Computed values

crystal; symmetry; case; method; result; expt.
ZrGeTe4; Cmc21; on the r2SCAN+rVV10 structure; PBEsol with its own U and V; calculated bandgap 0.4 eV; optical gap = 0.5 eV (roughly, an indirect gap, at room temperature, from a Tauc plot, on bulk flakes)
wurtzite ZnO; P63mc; -; PBE; clamped-ion dielectric permittivity ε(∞) 5.23; electronic permittivity = 3.75 (wurtzite)
Mn₃S₁₂Sb₄Sm₂; #12; -; BEEF-vdW; cell volume per atom 23 Å³ per atom; volume = 22.05 Å³/atom (293 K, diffraction)
spinel Cr₂HgS₄; -; -; RPBE; magnetic moment per atom 0.9 μB per atom; saturation moment per atom = 0.764 μB (spinel)
alpha-O₅V₂; -; structure from r2SCAN with the rVV10 vdW correction; HISS; calculated minimum direct band gap 4.38 eV; smallest direct gap = 2.3 eV (powder, diffuse reflectance)
xenotime HoO₄P; -; -; revTPSS; ΔEf -3.1 eV per atom; formation enthalpy = -1972 kJ/mol (powder, 298.15 K, oxide-melt solution calorimetry)
Ni3P; I-4; -; PBE; local spin moment on Ni 0.00 Bohr magnetons; -
NiSO4·H2O; C2/c; -; r2SCAN0; ΔEf -1.5 eV per atom; -
intermetallic Zr₂Ga; #140; -; MACE-MPA-0 (a learned potential that was trained on PBE), at its own relaxed structure and not DFT's; cell volume per atom 20 Å³ per atom; volume = 20.39 Å³/atom (diffraction)
inverse spinel Fe₂NiO₄; #74; -; HSE06; "unit-cell parameter a 5.915 Å; unit-cell parameter b 5.893 Å; c lattice constant 8.304 Å"; -
B32 InLi; -; -; r2SCAN+rVV10; E_coh 2.48 eV per atom; -
rock-salt MnS; -; -; r2SCAN+D4; local spin moment on Mn 4.29 Bohr magnetons; ordered moment = 5 μB (α, for Mn, 4.2 K)
Pd; #225; -; optB88-vdW; "longitudinal wave velocity vl 4.42 km/s; transverse sound speed cT 1.92 km/s; ΘD 256 K"; longitudinal speed of sound = 4.68 km/s, transverse speed of sound = 1900 m/s, or 1.9 km/s (fcc), Debye temperature = 274 K (low-temperature value)
AgCd₂GaS₄ (silver cadmium gallium sulfide); #31; -; vdW-DF3-opt2; ΔEf -0.6 eV per atom; -
monoclinic KLuO₈W₂; -; -; revPBE+D3; "longitudinal wave velocity vl 4.31 km/s; transverse sound speed cT 2.16 km/s; ΘD 300 K"; Debye temperature = 303 K (calorimetric, T^3 term of the low-temperature heat capacity)
MgS; F-43m; on the r2SCAN structure; G0W0@HSE06; calculated minimum direct band gap 5.71 eV; -